[r2SCAN] orthorhombic BiSCl (Pnma, #62): highest hole effective mass in any crystal direction = 1.73 m0, energy separation between the highest and second-highest valence bands at the VBM k-point = 0.00 eV, minimum interband spacing to the next-higher band over near-edge electron states = 0.02 eV, smallest energy separation to the next band among states near the valence band maximum = 0.00 eV, limited electron density-of-states effective mass (r2SCAN) = 1.54 m0
[r2SCAN] trigonal Li₂BeC (P3m1, #156): calculated density = 1.41 g/cm3, formation energy ΔEcp relative to the most competing phases = 277 meV atom⁻¹
[r2SCAN+rVV10] Ge19Sb4I4 (P-43n): calculated density = 6.07 g/cm3, formation energy ΔEcp relative to the most competing phases = -9 meV atom⁻¹, cohesive energy (E_coh) = 3.57 eV/atom [experiment: Ge19Sb4I4 (phase not stated): density = 6.1 g/cm³ (X-ray density from lattice parameters)]
[r2SCAN] orthorhombic LiSrH₂I (Cmcm, #63): frequency of the highest optical mode at q = 0 neglecting LO–TO splitting = 1096 cm⁻¹, position of the strongest IR band = 558 cm⁻¹, strongest IR peak intensity normalized to the sum of all IR intensities = 25 %, integrated molar absorption coefficient of the strongest IR line = 1576 km/mol per formula unit, total integrated infrared absorption intensity per unit volume = 63.73 km/mol per Å³
[r2SCAN+rVV10, harmonic] rhombohedral Rb₂K₂CdP₂ (R-3m, #166): RMS displacement of K along one axis at 298 K (r2SCAN+rVV10) = 0.176 Å
[r2SCAN, for the best-conducting or the mean polarisation] hexagonal Pd₂Ge: lowest plasmon energy for the electric field along the most conductive direction or averaged over directions = 15.94 eV
[r2SCAN+rVV10, for the best-conducting or the mean polarisation] rhombohedral Rb₃C₆H₂ (R-3m, #166): lowest plasmon energy for the electric field along the most conductive direction or averaged over directions = 2.20 eV
[r2SCAN, from the Fermi surface] hexagonal SrPdP (P-6m2, #187): ⟨ωp⟩ = 4.84 eV
[PBE, from the optical spectrum] CaAuIn (F-43m), wavelength: 633, thickness: 10: free-carrier plasma frequency ωp = 4.90 eV
[DD-r2SCANH with spin-orbit coupling] tetragonal MgInGaSe₄ (I-4, #82): calculated band gap = 2.84 eV
[r2SCAN] cubic LiAsTe₂ (Fd-3m, #227): mean atomic volume = 25.6 Å³ per atom
[r2SCAN, from the optical spectrum] hexagonal Sc₂TaAlC₂ (P6₃/mmc, #194): free-carrier plasma frequency ωp = 4.72 eV
[r2SCAN] orthorhombic Na₂TlAuO₂ (Pnnm, #58): E_form = -0.96 eV/atom
[r2SCAN] hexagonal YB₃O₆ (P6₃/m, #176): calculated density = 2.35 g/cm3, formation energy ΔEcp relative to the most competing phases = 92 meV atom⁻¹, cohesive energy (E_coh) = 6.85 eV/atom
[r2SCAN+rVV10, from the optical spectrum] tetragonal BaZnH (P4/nmm, #129): free-carrier plasma frequency ωp = 3.25 eV
[r2SCAN] orthorhombic MoO₂ (Pbcn, #60): calculated density = 6.57 g/cm3, cohesive energy (E_coh) = 5.83 eV/atom, D(EF) = 0.276 per eV per atom [experiment: MoO2 (P21/c): cohesive energy = 6.03 eV per atom (heats of formation); MoO2 (monoclinic, P21/c): density = 6.34 g/cm³]
[r2SCAN+rVV10] RaAc2Te3S3 (P21/m): E_form = -1.90 eV/atom
[HSE06] AcInSe2 (R-3m): calculated band gap = 1.89 eV
[r2SCAN] hexagonal NaNbSe₂ (P6₃/mmc, #194): average electron effective mass = 0.60 m0
[r2SCAN] pyrite-type GeO₂: ε_inf = 4.87, minimum optical vibrational frequency = 193 cm⁻¹, top of the phonon spectrum at Γ with the LO–TO correction applied = 764 cm⁻¹, width of the negative-permittivity region between 770 and 1250 cm⁻¹ = 0 cm⁻¹ [experiment: GeO2 (P42/mnm): electronic permittivity = 4.1 (in the basal plane)]
[r2SCAN, averaged at 300 K] cubic Ba₄HfSn₃O₁₂ (Im-3m, #229): ⟨mh*⟩ = 2.01 m0
[r2SCAN+rVV10, averaged at 300 K] BaTi2SnO6 (R3m): ⟨mh*⟩ = 1.07 m0
[r2SCAN] monoclinic Cs₆W₂MoO₁₂ (C2/c, #15): εs = 7.8
[r2SCAN] tetragonal PbZr₂GeO₈ (I-42m, #121) (remark: without LO-TO splitting): highest Γ-point phonon frequency = 733 cm⁻¹